Calculated properties

At the r2SCAN meta-GGA level, Sc3As2S in Immm shows a plasma energy ħω_p of 4.3 eV, a ⟨v_F²⟩^(1/2) of 0.69 ×10⁶ m/s, a logarithmic average phonon frequency ω_log of 25 meV, a coupling-weighted RMS phonon energy of 27 meV, a product λ⟨ω²⟩ of electron-phonon coupling strength and mean-square phonon energy of 160 meV² and a phonon energy at 50% of the integrated e-ph coupling strength λ of 27 meV.
According to PBEsol+SOC, NiAs-type BiNi has a plasma energy ħω_p of 5.7 eV, a ⟨v_F²⟩^(1/2) of 0.57 ×10⁶ m/s, a logarithmic average phonon frequency ω_log of 12 meV, a coupling-weighted RMS phonon energy of 14 meV, a product λ⟨ω²⟩ of electron-phonon coupling strength and mean-square phonon energy of 73 meV² and a phonon energy at 50% of the integrated e-ph coupling strength λ of 12 meV.
At the PBEsol+SOC level, SrMgIr2Si in P4/nmm shows an a-axis plasma energy of 2.4 eV and an ω_p (E ∥ c) of 4.2 eV.
At the r2SCAN meta-GGA level, Ti2GeSi in P21/m shows a plasma energy ħω_p of 2.2 eV, a ⟨v_F²⟩^(1/2) of 0.36 ×10⁶ m/s, a D(E_F) including both spins of 0.23 per eV per atom, an electron-phonon coupling strength of 0.12, a transport e-ph coupling strength (λ_tr) of 0.13 and a phonon energy at 50% of the integrated transport EPC strength λ_tr of 28 meV.
At the r2SCAN meta-GGA level, SnTi3C2 MAX phase in P63/mmc shows a plasma energy ħω_p of 4.0 eV, a ⟨v_F²⟩^(1/2) of 0.48 ×10⁶ m/s, a D(E_F) including both spins of 0.36 per eV per atom, an electron-phonon coupling strength of 0.25, a transport e-ph coupling strength (λ_tr) of 0.28 and a phonon energy at 50% of the integrated transport EPC strength λ_tr of 32 meV.
At the PBEsol+SOC level, 1T-RhTe2 in P-3m1 shows a plasma energy ħω_p of 5.2 eV, a ⟨v_F²⟩^(1/2) of 0.67 ×10⁶ m/s, a logarithmic average phonon frequency ω_log of 10 meV, a coupling-weighted RMS phonon energy of 14 meV, a product λ⟨ω²⟩ of electron-phonon coupling strength and mean-square phonon energy of 110 meV² and a phonon energy at 50% of the integrated e-ph coupling strength λ of 9.7 meV.
According to PBEsol+SOC, Cd2Au4Sr in I4/mmm has a plasma energy ħω_p of 4.8 eV, a ⟨v_F²⟩^(1/2) of 0.85 ×10⁶ m/s, a logarithmic average phonon frequency ω_log of 8.2 meV, a coupling-weighted RMS phonon energy of 9.9 meV, a product λ⟨ω²⟩ of electron-phonon coupling strength and mean-square phonon energy of 24 meV² and a phonon energy at 50% of the integrated e-ph coupling strength λ of 7.6 meV.
At the r2SCAN meta-GGA level, Ti4CN3 in Pm-3m shows a plasma energy ħω_p of 6.5 eV, a ⟨v_F²⟩^(1/2) of 0.66 ×10⁶ m/s, a logarithmic average phonon frequency ω_log of 36 meV, a coupling-weighted RMS phonon energy of 45 meV, a product λ⟨ω²⟩ of electron-phonon coupling strength and mean-square phonon energy of 1200 meV² and a phonon energy at 50% of the integrated e-ph coupling strength λ of 33 meV.
According to r2SCAN meta-GGA, Zn5Mg7La in Imm2 has an a-axis plasma energy of 5.8 eV, a plasma energy ħω_p in the b direction of 3.7 eV and an ω_p (E ∥ c) of 3.7 eV.
At the r2SCAN meta-GGA level, B19 IrW shows an a-axis plasma energy of 6.8 eV, a plasma energy ħω_p in the b direction of 7.0 eV and an ω_p (E ∥ c) of 6.3 eV.
According to r2SCAN meta-GGA, Au2CaSi2 in I4/mmm has a plasma energy ħω_p of 5.7 eV, a ⟨v_F²⟩^(1/2) of 0.97 ×10⁶ m/s, a D(E_F) including both spins of 0.25 per eV per atom, an electron-phonon coupling strength of 0.38, a transport e-ph coupling strength (λ_tr) of 0.39 and a phonon energy at 50% of the integrated transport EPC strength λ_tr of 8.5 meV.
According to DFT (PBEsol), Ru2GdSi2 in I4/mmm has a majority-spin plasma energy of 3.6 eV, a majority-spin electronic density of states N_↑(E_F) of 0.22 per eV per atom, an electron-phonon coupling strength in the majority-spin channel of 0.28, an electron–phonon transport coupling constant λ_tr for majority-spin carriers of 0.30, a ħω_p (minority spin) of 2.9 eV and a minority-spin density of states at the Fermi level of 0.26 per eV per atom.
According to PBEsol+SOC, In2PtBa in Cmcm has a plasma energy ħω_p of 3.6 eV, a ⟨v_F²⟩^(1/2) of 0.57 ×10⁶ m/s, a logarithmic average phonon frequency ω_log of 8.7 meV, a coupling-weighted RMS phonon energy of 10 meV, a product λ⟨ω²⟩ of electron-phonon coupling strength and mean-square phonon energy of 36 meV² and a phonon energy at 50% of the integrated e-ph coupling strength λ of 8.9 meV.
At the r2SCAN meta-GGA level, Pd20Y3P6 in Fm-3m shows a plasma energy ħω_p of 2.9 eV, a ⟨v_F²⟩^(1/2) of 0.33 ×10⁶ m/s, a logarithmic average phonon frequency ω_log of 11 meV, a coupling-weighted RMS phonon energy of 18 meV, a product λ⟨ω²⟩ of electron-phonon coupling strength and mean-square phonon energy of 170 meV² and a phonon energy at 50% of the integrated e-ph coupling strength λ of 11 meV.
According to PBEsol+SOC, Bi2AsTe in R-3m has a plasma energy ħω_p of 6.3 eV, a ⟨v_F²⟩^(1/2) of 0.95 ×10⁶ m/s, a logarithmic average phonon frequency ω_log of 7.7 meV, a coupling-weighted RMS phonon energy of 9.4 meV, a product λ⟨ω²⟩ of electron-phonon coupling strength and mean-square phonon energy of 78 meV² and a phonon energy at 50% of the integrated e-ph coupling strength λ of 8.8 meV.
According to r2SCAN meta-GGA, rock-salt BiY in Fm-3m has a plasma energy ħω_p of 2.1 eV, a ⟨v_F²⟩^(1/2) of 0.68 ×10⁶ m/s, a logarithmic average phonon frequency ω_log of 12 meV, a coupling-weighted RMS phonon energy of 15 meV, a product λ⟨ω²⟩ of electron-phonon coupling strength and mean-square phonon energy of 20 meV² and a phonon energy at 50% of the integrated e-ph coupling strength λ of 17 meV.
According to r2SCAN meta-GGA, Pt2ScCa in P4/mmm has a plasma energy ħω_p of 6.3 eV, a ⟨v_F²⟩^(1/2) of 0.81 ×10⁶ m/s, a logarithmic average phonon frequency ω_log of 10 meV, a coupling-weighted RMS phonon energy of 15 meV, a product λ⟨ω²⟩ of electron-phonon coupling strength and mean-square phonon energy of 55 meV² and a phonon energy at 50% of the integrated e-ph coupling strength λ of 8.5 meV.
According to r2SCAN meta-GGA, oP10-CrB4 has a plasma energy ħω_p of 2.2 eV, a ⟨v_F²⟩^(1/2) of 0.43 ×10⁶ m/s, a logarithmic average phonon frequency ω_log of 55 meV, a coupling-weighted RMS phonon energy of 65 meV, a product λ⟨ω²⟩ of electron-phonon coupling strength and mean-square phonon energy of 420 meV² and a phonon energy at 50% of the integrated e-ph coupling strength λ of 56 meV.
According to r2SCAN meta-GGA, ζ′-SnAu5 has an a-axis plasma energy of 6.9 eV and an ω_p (E ∥ c) of 6.0 eV.
According to PBEsol+SOC, Mg3Ir in P63cm has a plasma energy ħω_p of 4.1 eV, a ⟨v_F²⟩^(1/2) of 0.56 ×10⁶ m/s, a logarithmic average phonon frequency ω_log of 13 meV, a coupling-weighted RMS phonon energy of 20 meV, a product λ⟨ω²⟩ of electron-phonon coupling strength and mean-square phonon energy of 90 meV² and a phonon energy at 50% of the integrated e-ph coupling strength λ of 11 meV.
At the DFT (PBEsol) level, BiPu in Fm-3m shows a Drude plasma frequency for carriers of each spin separately of 1.1 eV, a density of states at the Fermi level per spin of 2.83 per eV per atom, a λ_ep in each spin channel of 0.12 and a transport EPC parameter in each spin channel of 0.12.
At the r2SCAN meta-GGA level, epsilon-InNi shows a plasma energy ħω_p of 5.2 eV, a ⟨v_F²⟩^(1/2) of 0.65 ×10⁶ m/s, a D(E_F) including both spins of 0.41 per eV per atom, an electron-phonon coupling strength of 0.18, a transport e-ph coupling strength (λ_tr) of 0.19 and a phonon energy at 50% of the integrated transport EPC strength λ_tr of 16 meV.
According to r2SCAN meta-GGA, C49 TiSi2 has a plasma energy ħω_p of 3.3 eV, a ⟨v_F²⟩^(1/2) of 0.49 ×10⁶ m/s, a D(E_F) including both spins of 0.25 per eV per atom, an electron-phonon coupling strength of 0.20, a transport e-ph coupling strength (λ_tr) of 0.19 and a phonon energy at 50% of the integrated transport EPC strength λ_tr of 37 meV. As measured, TiSi2 (Fddd) has a plasma energy of 4.2 eV (Drude fit to optical constants).
At the r2SCAN meta-GGA level, LaPdAg2 in Cmcm shows a plasma energy ħω_p of 3.7 eV, a ⟨v_F²⟩^(1/2) of 0.53 ×10⁶ m/s, a logarithmic average phonon frequency ω_log of 8.2 meV, a coupling-weighted RMS phonon energy of 10 meV, a product λ⟨ω²⟩ of electron-phonon coupling strength and mean-square phonon energy of 31 meV² and a phonon energy at 50% of the integrated e-ph coupling strength λ of 9.2 meV.